DFT results

When Hg2CdTe3 (Imm2, No. 44) (-1% (010) biaxial strain) is calculated with Stillinger-Weber (force field), the cell volume per atom is 33.4 Å3/atom.

When a sheet of NbSe2 is calculated with DFT (LDA), the mean density of states in a window of roughly ±0.2 eV centred on EF is 0.869 states/eV per atom.

We ran PET-OMat-S (machine-learned potential) on Ni3Co3Cu2 (R-3m, No. 166) and found that its E_f is 0.15 eV atom⁻¹.

We ran MACE-MPA-0+D3(BJ) (machine-learned potential) on TiSi3O8 (P3m1, No. 156) (P3m1 ordering, 50% unlike pairs) and found that its cell volume per atom is 18.8 Å3/atom.

We ran DFT (LDA) on ReMoSe4 (P-6m2, No. 187) (under 6 GPa) and found that its mean density of states in a window of roughly ±0.2 eV centred on EF is 0.497 states/eV per atom.

We ran HSE06@PBE on SnGeSi4 (Imm2, No. 44) (-1.5% (001) biaxial strain) (remark: doubtful: the step to a band edge, which was taken from another method's bands, may not hold here) and found that its computed smallest valence-to-conduction band gap at the same k-point is 0.968 eV.

We ran DFT-PBEsol on Ga6InAs7 (R3m, No. 160) (+1.6% (11-20) biaxial strain) and found that its c lattice constant is 70.61 Å, its mass density is 5.226 g/cc, its mean distance to the closest neighbouring atom is 2.483 Å, its shortest As–X distance (X in the first shell) is 2.469 Å, its distance from As to its farthest first-shell neighbor is 2.657 Å and its εzz (z normal to the (11-20) plane) is -0.875 %.

We ran optB88-vdW on In3AlN4 (Pm) (+1.5% biaxial strain in the (100) plane, other dimensions held) and found that its computed smallest valence-to-conduction band gap at the same k-point is 0.348 eV.

When β-silicon nitride ([11-20] axis strained uniaxially by +3%) is calculated with PBE0@PBE, the computed VBM–CBM gap is 6.48 eV. Measurements on unstrained Si3N4 (amorphous) find a band gap of 5.0 eV (298 K).

When Ge2SiN4 (I-42d, No. 122) (-1% (001) biaxial strain) is calculated with DFT-PBEsol, the strain energy is 1.919 meV atom⁻¹ and the average of the two in-plane principal stresses (tension taken as positive) is -2.769 GPa.

When FeB-type PtY (Pnma, No. 62) ([001] axis strained uniaxially by +2.4%) is calculated with rSCAN, the mean density of states in a window of roughly ±0.2 eV centred on EF is 0.598 states/eV per atom.

When TiNi (P2_1/m, No. 11) is calculated with DFT-PBEsol, the cell volume per atom is 13.2 Å3/atom. Measurements on TiNi (P21/m) find a volume of 13.64 Å³/atom (diffraction).